{"compound": "Ag2 In2 Se1 Te3", "space_group": "C2", "method": "r2SCAN and r2SCAN+rVV10", "electronic dielectric constant": 9.49, "ionic part of the relative permittivity": 2.59, "real part of the refractive index": 3.08, "birefringence magnitude": 0.056, "sub-bandgap reflectance": 0.260, "electronic polarizability [Å³ per formula unit]": 45.0}
{"compound": "As1 Bi1 S3", "space_group": "Pnma", "method": "r2SCAN and r2SCAN+rVV10", "remark": "has imaginary modes", "electronic dielectric constant": 10.8, "real part of the refractive index": 3.28, "birefringence magnitude": 0.052, "sub-bandgap reflectance": 0.284, "electronic polarizability [Å³ per formula unit]": 22.6, "highest polar LO phonon frequency [cm⁻¹]": 371}
{"compound": "F5 O2 Y3", "space_group": "Pnma", "method": "HSE06", "electronic dielectric constant": 2.80, "real part of the refractive index": 1.67, "birefringence magnitude": 0.047, "sub-bandgap reflectance": 0.063, "electronic polarizability [Å³ per formula unit]": 11.6}
{"compound": "Pd1 Ru1 Sb2 Zr2", "space_group": "I4̄2d", "method": "r2SCAN", "electronic dielectric constant": 16.6, "ionic part of the relative permittivity": 7.55, "real part of the refractive index": 4.07, "birefringence magnitude": 0.024, "sub-bandgap reflectance": 0.367, "electronic polarizability [Å³ per formula unit]": 25.4}
{"compound": "cesium heptafluoroxenate (CsXeF₇)", "space_group": "P2₁3", "method": "r2SCAN", "electronic dielectric constant": 2.43, "ionic part of the relative permittivity": 4.13, "real part of the refractive index": 1.56, "birefringence magnitude": 0.000, "sub-bandgap reflectance": 0.048, "electronic polarizability [Å³ per formula unit]": 12.0}
{"compound": "Ga2 O7 Sb2 Sr1", "space_group": "R32", "method": "r2SCAN", "electronic dielectric constant": 3.43, "real part of the refractive index": 1.85, "birefringence magnitude": 0.148, "sub-bandgap reflectance": 0.089, "electronic polarizability [Å³ per formula unit]": 21.7, "highest polar LO phonon frequency [cm⁻¹]": 910}
{"compound": "Bi2 Cl1 Lu1 O4", "space_group": "P4/mmm", "method": "r2SCAN", "electronic dielectric constant": 5.10, "ionic part of the relative permittivity": 18.1, "real part of the refractive index": 2.26, "birefringence magnitude": 0.129, "sub-bandgap reflectance": 0.149, "electronic polarizability [Å³ per formula unit]": 18.1}
{"compound": "Ag3NbS4", "space_group": "P-43m", "method": "r2SCAN and r2SCAN+rVV10", "electronic dielectric constant": 4.83, "ionic part of the relative permittivity": 0.37, "real part of the refractive index": 2.20, "birefringence magnitude": 0.000, "sub-bandgap reflectance": 0.140, "electronic polarizability [Å³ per formula unit]": 28.7}
{"compound": "calcium fluoride (CaF₂)", "space_group": "P4₂/mnm", "method": "HSE06", "electronic dielectric constant": 1.96, "real part of the refractive index": 1.40, "birefringence magnitude": 0.029, "sub-bandgap reflectance": 0.028, "electronic polarizability [Å³ per formula unit]": 2.74, "experiment": "CaF2 (Fm-3m): refractive index = 1.434 (at 589 nm), size of the birefringence = 0.0025 (evaporated film, from columnar microstructure, optic axis normal to film); CaF2 (fluorite, Fm-3m): electronic permittivity = 2.06 (above 10^12 Hz)"}
{"compound": "Ba2 Ir1 Mg1 O6", "space_group": "Fm3̄m", "method": "r2SCAN and HSE06", "electronic dielectric constant": 5.18, "ionic part of the relative permittivity": 12.7, "real part of the refractive index": 2.28, "birefringence magnitude": 0.000, "sub-bandgap reflectance": 0.152, "electronic polarizability [Å³ per formula unit]": 18.3}
{"compound": "Cd5 Se4 Te1", "space_group": "P3m1", "method": "r2SCAN and r2SCAN+rVV10", "electronic dielectric constant": 6.67, "ionic part of the relative permittivity": 3.23, "real part of the refractive index": 2.58, "birefringence magnitude": 0.010, "sub-bandgap reflectance": 0.195, "electronic polarizability [Å³ per formula unit]": 46.2}
{"compound": "Ag2 F6 Mn1", "space_group": "P4₂/mnm", "method": "HSE06", "electronic dielectric constant": 3.21, "real part of the refractive index": 1.79, "birefringence magnitude": 0.059, "sub-bandgap reflectance": 0.080, "electronic polarizability [Å³ per formula unit]": 13.3}
{"compound": "La2 Ni1 O6 Zn1", "space_group": "R3̄", "method": "HSE06", "electronic dielectric constant": 6.53, "real part of the refractive index": 2.56, "birefringence magnitude": 0.028, "sub-bandgap reflectance": 0.192, "electronic polarizability [Å³ per formula unit]": 17.8}
{"compound": "double perovskite NaNd₂IrO₆", "method": "r2SCAN and HSE06", "electronic dielectric constant": 4.80, "ionic part of the relative permittivity": 11.3, "real part of the refractive index": 2.19, "birefringence magnitude": 0.135, "sub-bandgap reflectance": 0.139, "electronic polarizability [Å³ per formula unit]": 17.3}
{"compound": "Cd1 Hg2 Mg1 Te4", "space_group": "I4̄2m", "method": "r2SCAN and r2SCAN+rVV10", "electronic dielectric constant": 8.90, "ionic part of the relative permittivity": 5.84, "real part of the refractive index": 2.98, "birefringence magnitude": 0.055, "sub-bandgap reflectance": 0.248, "electronic polarizability [Å³ per formula unit]": 47.5}
{"compound": "rubidium fluorosulfite (RbSO₂F)", "space_group": "P2₁/m", "method": "HSE06", "electronic dielectric constant": 2.16, "real part of the refractive index": 1.47, "birefringence magnitude": 0.075, "sub-bandgap reflectance": 0.036, "electronic polarizability [Å³ per formula unit]": 6.37}
{"compound": "C2 Fe1 N7 Sr6", "space_group": "P2₁2₁2", "method": "r2SCAN and PBEsol+U", "electronic dielectric constant": 5.41, "real part of the refractive index": 2.33, "birefringence magnitude": 0.257, "sub-bandgap reflectance": 0.159, "electronic polarizability [Å³ per formula unit]": 39.9}
{"compound": "Rb₂CrCl₅·H₂O", "space_group": "Pnma", "method": "HSE06", "electronic dielectric constant": 2.70, "real part of the refractive index": 1.64, "birefringence magnitude": 0.058, "sub-bandgap reflectance": 0.059, "electronic polarizability [Å³ per formula unit]": 21.3}
{"compound": "Hg1 Se2 Zn1", "space_group": "Pmn2₁", "method": "r2SCAN and r2SCAN+rVV10", "electronic dielectric constant": 9.09, "ionic part of the relative permittivity": 6.55, "real part of the refractive index": 3.02, "birefringence magnitude": 0.086, "sub-bandgap reflectance": 0.252, "electronic polarizability [Å³ per formula unit]": 17.7}
{"compound": "Ag1 Au1 In2 O4", "space_group": "P6̄m2", "method": "HSE06", "electronic dielectric constant": 4.98, "real part of the refractive index": 2.23, "birefringence magnitude": 0.133, "sub-bandgap reflectance": 0.145, "electronic polarizability [Å³ per formula unit]": 16.1}
{"compound": "F4 Mo1 Na2 O2", "space_group": "P2₁/c", "method": "r2SCAN", "electronic dielectric constant": 2.24, "ionic part of the relative permittivity": 3.10, "real part of the refractive index": 1.50, "birefringence magnitude": 0.065, "sub-bandgap reflectance": 0.040, "electronic polarizability [Å³ per formula unit]": 8.89}
{"compound": "Ir1 S1 Sb1", "space_group": "Pca2₁", "method": "r2SCAN", "electronic dielectric constant": 14.3, "ionic part of the relative permittivity": 4.12, "real part of the refractive index": 3.78, "birefringence magnitude": 0.023, "sub-bandgap reflectance": 0.339, "electronic polarizability [Å³ per formula unit]": 10.9}
{"compound": "CaSbAsO6", "space_group": "P-31c", "method": "r2SCAN", "electronic dielectric constant": 3.37, "ionic part of the relative permittivity": 6.13, "real part of the refractive index": 1.84, "birefringence magnitude": 0.183, "sub-bandgap reflectance": 0.087, "electronic polarizability [Å³ per formula unit]": 11.8}
{"compound": "B24 C1 Mg2", "space_group": "P4̄n2", "method": "r2SCAN", "electronic dielectric constant": 7.81, "ionic part of the relative permittivity": 2.37, "real part of the refractive index": 2.80, "birefringence magnitude": 0.036, "sub-bandgap reflectance": 0.224, "electronic polarizability [Å³ per formula unit]": 33.7}
{"compound": "Al4 Bi2 O9", "space_group": "Pbam", "method": "r2SCAN", "electronic dielectric constant": 3.95, "ionic part of the relative permittivity": 8.75, "real part of the refractive index": 1.99, "birefringence magnitude": 0.082, "sub-bandgap reflectance": 0.109, "electronic polarizability [Å³ per formula unit]": 21.2}
{"compound": "lutetium scandate (LuScO₃)", "space_group": "P6₃cm", "method": "HSE06", "electronic dielectric constant": 3.77, "real part of the refractive index": 1.94, "birefringence magnitude": 0.048, "sub-bandgap reflectance": 0.103, "electronic polarizability [Å³ per formula unit]": 7.40}
{"compound": "O6 Sc1 Sr2 V1", "space_group": "Fm3̄m", "method": "r2SCAN", "remark": "has imaginary modes", "electronic dielectric constant": 5.68, "real part of the refractive index": 2.38, "birefringence magnitude": 0.000, "sub-bandgap reflectance": 0.167, "electronic polarizability [Å³ per formula unit]": 17.8, "highest polar LO phonon frequency [cm⁻¹]": 763}
{"compound": "Co1 In1 S3 Ti1", "space_group": "P2₁/m", "method": "r2SCAN and PBEsol+U", "electronic dielectric constant": 14.6, "ionic part of the relative permittivity": 17.3, "real part of the refractive index": 3.82, "birefringence magnitude": 0.638, "sub-bandgap reflectance": 0.342, "electronic polarizability [Å³ per formula unit]": 24.0}
{"compound": "C", "space_group": "Fd-3m", "method": "HSE06", "electronic dielectric constant": 5.59, "real part of the refractive index": 2.37, "birefringence magnitude": 0.000, "sub-bandgap reflectance": 0.165, "electronic polarizability [Å³ per formula unit]": 0.81, "experiment": "electronic permittivity = 5.7, refractive index = 2.4172 (diamond, yellow light); C (graphite, P63/mmc): size of the birefringence = 0.5 (single crystal)"}
{"compound": "Al2 Eu1 Se4", "space_group": "Cccm", "method": "r2SCAN+rVV10 and HSE06", "electronic dielectric constant": 5.34, "ionic part of the relative permittivity": 3.56, "real part of the refractive index": 2.31, "birefringence magnitude": 0.127, "sub-bandgap reflectance": 0.157, "electronic polarizability [Å³ per formula unit]": 25.6}
{"compound": "Ag2 Hf1 O8 P2", "space_group": "P3̄", "method": "r2SCAN", "electronic dielectric constant": 3.12, "ionic part of the relative permittivity": 9.01, "real part of the refractive index": 1.77, "birefringence magnitude": 0.007, "sub-bandgap reflectance": 0.077, "electronic polarizability [Å³ per formula unit]": 18.2}
{"compound": "Ag1 As1 Ba1 Se3", "space_group": "C2/m", "method": "HSE06", "electronic dielectric constant": 7.11, "real part of the refractive index": 2.67, "birefringence magnitude": 0.254, "sub-bandgap reflectance": 0.207, "electronic polarizability [Å³ per formula unit]": 26.8}